formula, space group, case, functional, remark, result, measured
La4PdAg3, Pmm2, "neutral La vacancy (next to 6 Ag and 1 Pd), 32-atom cell, from the pure elements", HSE06, doubtful: it includes the strain energy of another functional's geometry, ΔEf 2.06 eV, -
RbLi2InCl6(11-20), R-3, 12.7 Å film, vdW-DF-C09, doubtful: it includes the strain energy of another functional's geometry, surface energy γ 0.37 J/m2, -
GeTe, -, "As substituting for Te (2-fold site) in a sheet, 1 in 16", PBEsol, doubtful, energy of substitution 0.79 eV, -
Fe3GaAl2, P4/mmm, "Co substituting for Fe (Co_Fe) (14-fold site), 1 in 12", PBEsol+DMFT, -, largest paramagnetic-state d-shell local moment at long times 0.672 μB; maximum equal-time d-shell moment 1.772 μB, -
NbPdSi, Pnma, "(110) surface, 4.9 Å film", PBEsol, -, D(E) averaged from about 0.2 eV below to about 0.2 eV above EF 0.696 states/eV per atom, -
Sr2AgCu3P4, C222, "Ni substituting for Cu (5-fold site), 1 in 9", r2SCAN+rVV10, -, energy of substitution -0.76 eV, -
Mg2ZrTiN4, P2/m, "Ta substituting for Zr (Ta_Zr), 1 in 4", HSE06, -, computed maximum gap around the Fermi energy 1.397 eV; computed highest occupied to lowest unoccupied eigenvalue gap 0.000 eV, -
wurtzite-derived ZnTiN2, -, "vanadium substituting for Ti, 1 in 8", r2SCAN, -, total spin moment per cell 1 μB; largest atomic spin magnetic moment 0.748 μB, -
Cs3Bi2Br9, P-3m1, "Te substituting for Br (next to 2 Bi), 1 in 18", N12, -, computed maximum gap around the Fermi energy 1.752 eV; computed highest occupied to lowest unoccupied eigenvalue gap 0.000 eV, "undoped Cs3Bi2Br9 (layered vacancy-ordered perovskite, P-3m1): optical gap = 2.46 eV (powder, UV-vis reflectance)"
Y3Pd2, R-3, "neutral H interstitial (H_i), 30-atom cell", HSE06, -, D(E) averaged from about 0.4 eV below to about 0.4 eV above EF 0.766 states/eV per atom, -
Zn2ZrTiSn2O10, Cm, -, rigid-ion Morse (force field), -, compression modulus 153 GPa, -
Mn13Si3, Pm-3m, "Fe substituting for Mn (Fe_Mn) (site 2 of 4), 1 in 26", r2SCAN+rVV10, "doubtful: the run may have ended in a false, metastable or unconverged electronic or spin state", D(E) averaged from about 0.4 eV below to about 0.4 eV above EF 0.556 states/eV per atom; spin polarization near the Fermi level -18.69 %; total spin moment per cell 75.3 μB; largest atomic spin magnetic moment 3.552 μB, -
Ta2GaC MAX phase, P6_3/mmc, "Ge substituting for C (Ge_C), 1 in 8", HSE06, -, energy of substitution 5.17 eV, -
KLaSiS4, P21, -, HSE06, -, computed maximum gap around the Fermi energy 3.739 eV; computed highest occupied to lowest unoccupied eigenvalue gap 3.739 eV, -
VPd2, -, "(100) thin film, about 12 Å thick", r2SCAN, -, electron work function 4.31 eV, -
Sc2GeTe, R3m, "(11-20) surface, 5.9 Å film", MS-B86bl, doubtful: it includes the strain energy of another functional's geometry, surface energy γ 1.11 J/m2, -
MgTi3Co4, R-3m, "Pd substituting for Co (Pd_Co) (next to 6 Co, 1 Mg and 7 Ti), 1 in 16", r2SCAN+rVV10, doubtful: it includes the strain energy of another functional's geometry, energy of substitution -0.32 eV, -
TiNb(110), P4/mmm, 12.1 Å film, PET-OMAD-S (machine-learned potential), -, surface energy γ 1.83 J/m2, -
La5Ag4(010), C2/m, 4.0 Å film, PBEsol, -, electron work function 2.82 eV, -
KTlTe5, Cm, -, PBEsol, -, D(E) averaged from about 0.4 eV below to about 0.4 eV above EF 0.206 states/eV per atom, -
Ca4IrZn(001), C2/c, 11.0 Å film, MACE-MPA-0 (machine-learned potential), -, surface energy γ 0.61 J/m2, -
Ca3Cu4Ga4, I-43m, -, r2SCAN, -, cell parameter a 7.473 Å; ρ 5.200 g/cc; ⟨dNN⟩ 2.532 Å; shortest nearest-neighbor distance 2.327 Å, -
SrZn3Sb3, R-3, "neutral Sr vacancy, 28-atom cell", r2SCAN, -, average outward breathing displacement of the defect's nearest neighbours -0.111 Å; maximum host-atom displacement 0.113 Å, -
Ca3Pd2Au7(100), C2/m, 4.5 Å film, r2SCAN, -, surface energy γ 0.92 J/m2, -